According to phonons at Γ and the response to a field (r²SCAN+rVV10), HgZnSn2P4 in I-42m (temperature: 600, bands: hse06, carriers: holes, doping: 19) has a total (electronic + ionic) dielectric constant passed to AMSET of 15.8 and a polar phonon effective energy ħω_eff of 30 meV.

At the HSE06 level, LiRuO3 in R3c shows a calculated smallest direct band-gap energy Eg,dir of 1.81 eV.

At the HSE06 level, Ba3MgNb2O9 in P-3m1 shows a calculated energy band gap of 4.3 eV.

According to r²SCAN, Ac2Rh3PdGe4 in P-4m2 has a density of 9.63 g/cm3, a signed distance to the hull of all other phases (positive above) of 32 meV atom⁻¹, a cohesive energy of 5.15 eV/atom and a DOS(EF) of 0.74 per eV per atom.

At the rev-vdW-DF2 level, InWN2 in P-6m2 shows a calculated energy band gap of 0.0 eV.

According to r²SCAN, Ta3Ge in Pnma has a B0 of 205 GPa.

According to HSE06, Ga8Sn3Te17 in P4 has a calculated energy band gap of 1.5 eV.

At the Boltzmann equation in r²SCAN, with Lu's mass set to 138.9 level, pyrochlore Lu2Sn2O7 (temperature: 300, grain: 20, mass of: Lu, mass: 138.9) shows a mean LTC at 300 K and 20 nm grain size from BTE calculations with the r2SCAN meta-GGA after changing one element's atomic mass of 1.47 W m⁻¹ K⁻¹.

At the r²SCAN level, Ag2AuGe2Si3P6 in Cm shows a ΔEf of -0.2 eV/atom.

According to r²SCAN, HfTiSn2O6 in R3m has a ΔEf of -2.6 eV/atom.

At the r²SCAN level, the (100) surface of spinel MgIn2O4 in Fd-3m (remark: may be polar) shows a surface formation energy of 1.7 J m⁻².

At the GGA-PBEsol level, tetragonal PbTeO3 (temperature: 300) shows a κL in the highest-conductivity direction (BTE, PBEsol, 300 K) of 0.87 W m⁻¹ K⁻¹, an average lattice thermal conductivity of the isotopically pure crystal at 300 K (BTE, PBEsol) of 0.83 W m⁻¹ K⁻¹, a relative contribution of four-phonon processes to the scattering of heat-carrying modes at 300 K, from the Boltzmann transport equation with the PBEsol functional of 14.6 %, a Λ50 (PBEsol phonon BTE, 300 K) of 11.9 nm, an a-axis lattice thermal conductivity at 300 K (BTE, PBEsol) of 0.81 W m⁻¹ K⁻¹ and a κph,b (300 K, PBEsol BTE) of 0.81 W m⁻¹ K⁻¹.

According to r²SCAN, the (01-15) surface of Ti2B2C in R-3m has a WF of 4.4 eV.

At the r²SCAN level, ScIr3B in P4/mbm shows a volume of 14 Å³/atom. When ScIr3B (Pm-3m) is measured, the volume is 12.79 Å³/atom (diffraction).

According to r²SCAN, Ba9Zr8SnO27 in P-31m has a net spin moment of 0.0 Bohr magnetons per atom.

According to r²SCAN, K2Nb2O5 in P4/mmm (remark: the magnetic order is undecided) has a maximum local magnetic moment of 0.32 Bohr magnetons, a saturation magnetization of 0.16 T, an abs((N_↑ − N_↓)/(N_↑ + N_↓)) at EF of 7 % and an energy of the lowest non-ferromagnetic order relative to the ferromagnetic state of 1 meV per magnetic atom.

At the G0W0@r²SCAN level, AuHg3 in Pm-3m shows a G0W0 quasiparticle lifetime of electrons 2 eV above the Fermi level of 12.1 fs, a hot-electron inelastic mean free path at 2 eV calculated with G0W0 of 17.7 nm, a hot-electron inelastic mean free path at 5 eV calculated with G0W0 of 4.2 nm, a G0W0 hole lifetime at 2 eV of 8.2 fs and an inelastic scattering length of holes at 2 eV in the G0W0 approximation of 6.7 nm.

At the r²SCAN level, Ni3InGa2 in P-6m2 shows an intrinsic resistivity at 300 K of 7 micro-ohm cm.

At the r²SCAN, harmonic level, LiN2 in R-3m shows a min. optical phonon freq. at Γ (DFT-r2SCAN, neg. if imag.) of 249 cm^-1, a maximum Γ-point phonon frequency ω_max (r²SCAN, no non-analytic term correction) of 2038 cm^-1, a minimum r2SCAN phonon frequency at cell-doubling zone-boundary points (negative if imaginary) of 110 cm^-1, a r²SCAN minimum phonon frequency (negative if imaginary, otherwise set to 0) of 0 cm^-1, a maximum phonon wavenumber at the r2SCAN level of 2038 cm^-1 and a r2SCAN phonon frequency averaged over all modes of 476 cm^-1.

At the r²SCAN+rVV10 level, Nb2O3F3 in R-3m shows a ΔEf of -3.1 eV/atom.

At the G0W0@r²SCAN level, In3S4 in C2/m (start: r²SCAN) shows a G0W0 quasiparticle lifetime of electrons 2 eV above the Fermi level of 3.7 fs, a hot-electron inelastic mean free path at 2 eV calculated with G0W0 of 1.7 nm, a G0W0 hole lifetime at 2 eV of 20.6 fs, an inelastic scattering length of holes at 2 eV in the G0W0 approximation of 5.0 nm and a hot-electron inelastic mean free path at 5 eV calculated with G0W0 of 1.1 nm.

According to Meep, on r²SCAN with the gap of HSE06, pyrochlore Y2Ti2O7 has an extinction ratio of the wire-grid polariser at a wavelength of 248 nm of 17.9 dB and a TM transmittance of the wire-grid polarizer at 248 nm of 49 %.

At the r²SCAN level, Cu2PtSc3O6 in P-3m1 shows an Ep,mid/Ep,max of the three principal plasma energies of 1, a planar-surface αs of 77 %, a luminous transmittance in daylight (10 nm film) of 77 %, a plasmonic figure of merit −ε′/ε″ at 633 nm of 0.00, a reflectance (633 nm) of 17 % and a polarization-dependent reflectance difference (633 nm) of 1 points.

According to r²SCAN, Sr8Be2GeSi5B4O28 in P-4 has a volume of 12 Å³/atom.